Computed values

Crystal; Space group; System; measured; Method; Result
PbSnSbBi; R3m, #160; -; -; LAK; "average DOS within approximately ±0.2 eV of the Fermi level 0.449 states/eV per atom; mean Fermi speed 6.863 10⁵ m/s"
In4N3P; P3m1; -; -; PBE+D3; atomic volume 17.9 Å3/atom
CoPtMnNi; P4mm; -; -; WC; "average DOS within approximately ±0.2 eV of the Fermi level 1.449 states/eV per atom; mean Fermi speed 1.969 10⁵ m/s; electron spin polarization in an energy window around EF 0.15 %; largest local magnetic moment (spin contribution) 2.753 μB"
hafnium oxide; Pbcn, #60; -; HfO2 (P21/c): volume 11.53 Å³/atom (diffraction); DFT-PBE; atomic volume 12.5 Å3/atom
PdCoMn; P3m1, #156; -; -; MACE-MPA-0 (machine-learned potential); ΔEf 0.10 eV/atom
Nb2PbLi2O7; I4/mmm, #139; -; -; PW91; theoretical bandgap 1.49 eV
bismuth triiodide; P-31m, #162; -; BiI3 (R-3): formation enthalpy -150.6 kJ/mol (298 K); PBE+D3(BJ); ΔEf -0.78 eV/atom
NiAg2Cu4; I4mm; at 4 GPa; -; DFT-PBEsol; atomic volume 12.4 Å3/atom